How well do first-principles methods describe Li8Be5(BO3)6 (P-1)?

Volume: experiment: 8.52 Å³/atom (293 K, diffraction) | calculated: DFT (r2SCAN) 8.43 Å³/atom